Calculated properties

InB3Sb2As2 in Amm2 | HSE06 hybrid DFT | lowest optical-branch frequency at the BZ center (negative for an imaginary mode): -29.68 cm-1
Ta2Zr2CN in P3m1 | PET-OMAD-S (machine-learned potential) | bulk modulus B_0: 180 GPa
half-Heusler ZrRuTe, +0.8% [111] uniaxial strain | DSH | theoretical lowest direct bandgap: 1.476 eV
Ba2Bi3 in Immm | r2SCAN meta-GGA | density of states within about 0.2 eV of the Fermi energy: 0.430 states/eV per atom
chalcopyrite MgSiAs2, (001) biaxial strain, ε = +3% | DFT (PBEsol) (remark: without LO-TO splitting) | maximum zone-center phonon frequency (no LO-TO splitting): 388 cm-1
V2Ni in Fmmm | r2SCAN meta-GGA | crystallographic density D_x: 7.327 g/cm^3 | average nearest-neighbour interatomic distance: 2.489 angstrom | length of lattice vector a: 3.233 angstrom | unit-cell edge length b: 3.843 angstrom | c-axis length: 11.72 angstrom | average V-site bond length (12 nearest neighbors): 2.611 angstrom
InN in F-43m, (110) biaxial strain, ε = -4.5% | PBEsol+D3(BJ) (remark: without LO-TO splitting) | maximum zone-center phonon frequency (no LO-TO splitting): 517 cm-1; vs expt.: InN (F-43m): highest zone-centre phonon = 457 cm⁻¹ (film, Raman scattering)
Li2MgGeTe4 in I-4, (001) biaxial strain, ε = +1% | r²SCANh | theoretical band gap: 1.92 eV
Ca2AuN in R-3m | WC | E_f: -0.95 eV atom⁻¹
Li2Sn2BrCl5 in P1 | HSE06 hybrid DFT | theoretical band gap: 4.53 eV
Sc4TiVPd6 in C2/m | PET-OMat-S (machine-learned potential) | VRH shear modulus G: 26.27 GPa | Hill-averaged Young's modulus: 73.01 GPa | maximum zone-centre vibrational frequency of the computational cell: 237.2 cm-1 | Voigt-Reuss-Hill Poisson ratio ν_VRH: 0.390 | longitudinal wave velocity of the polycrystalline aggregate: 4.464 km/s | aggregate shear-wave velocity V_S: 1.898 km/s
ordered Cs0.5Na0.5Cl in P4/nmm | LDA (VWN) | theoretical band gap: 4.30 eV
monoclinic H2CdO2, +3% equibiaxial strain in (001), other strain components zero | HSE06 hybrid DFT | theoretical lowest direct bandgap: 3.498 eV
SrHfPd2 in P4/mmm | MACE-MPA-0 (machine-learned potential) | E_f: -0.64 eV atom⁻¹
Cu2InBTe2Se2 in P1 | DFT-LDA (remark: doubtful: it includes the strain energy of another functional's geometry) | E_f: -0.09 eV atom⁻¹
MgZr3C in Pm-3m | PET-MAD-S 1.6 (machine-learned potential) | VRH shear modulus G: 77.66 GPa | Hill-averaged Young's modulus: 191.0 GPa | elastic constant C11: 237.8 GPa | elastic constant C12: 57.80 GPa | elastic constant C44: 70.39 GPa | Voigt-Reuss-Hill Poisson ratio ν_VRH: 0.230
CsRbV2N4 in F-43m, +1% [110] uniaxial strain | PET-OMAD-S (machine-learned potential) (remark: without LO-TO splitting) | maximum zone-center phonon frequency (no LO-TO splitting): 1053 cm-1
MgHgS2 in P-4m2 | GW (G0W0 from PBE) | theoretical band gap: 2.04 eV
HfSnPtSe6 in R3, +2.4% equibiaxial strain in (0001), other strain components zero | HSEsol | theoretical band gap: 1.08 eV
Ga2AlN3 in P3m1, pressure: 20 GPa | GW (G0W0 from HSE06) | theoretical band gap: 4.81 eV; vs expt.: Ga2AlN3 (alloy, P63mc): band gap = 4.09 eV (film, photoluminescence peak)
WCu3 in Pm-3m | DFT (PBEsol) (remark: without LO-TO splitting) | maximum zone-center phonon frequency (no LO-TO splitting): 190 cm-1
Ca3YAu4Li4 in Cm | r2SCAN meta-GGA | E_f: -0.56 eV atom⁻¹
LaZrNi4Ga2 in P-6m2 | r2SCAN meta-GGA | mean atomic volume: 16.2 Å³/atom
TiNbW2N4 in Amm2 | PET-OMAD-S (machine-learned potential) | lowest optical-branch frequency at the BZ center (negative for an imaginary mode): 158.4 cm-1